When cubic GaAs ((001) in-plane biaxial strain of -1%) is calculated with Tersoff (force field), the volume per atom is 22.3 Å^3/atom. As measured, unstrained GaAs (F-43m) has a volume of 22.59 Å³/atom (diffraction). When Si3C (space group P-4m2) is calculated with PBEsol, the incompressibility is 128 GPa.